Simulation summary

## Cu3Sn (Pmmn), at 6 GPa
LDA results
theoretical VBM–CBM gap: 0.00 eV
lab value: Cu3Sn (Cmcm) at ambient pressure: band gap 0 eV (metallic, no gap)